First-principles data

Experimentally, Pd (Fm-3m) has a volume of 14.75 Å³/atom (diffraction). Within MEAM (force field), palladium in No. 225 is found to have a volume of 15 Å^3/atom.